compound  space group  case  method  V/N [Å^3/atom]  lab value
rock-salt InAs  -  +2% biaxial strain parallel to (001)  GFN1-xTB (tight binding)  20.3  unstrained InAs (F-43m): volume 27.79 Å³/atom (diffraction)
cubic Ti2MoRu  Fm-3m, cubic  -  PET-OMat-S (machine-learned potential)  15.2  -
tetragonal Au2InGaTe4  I-4, tetragonal  P = 8 GPa  DFT (PBEsol)  27.7  -
monoclinic Cu2In  C2/c, monoclinic  -  HSE12s  15.4  -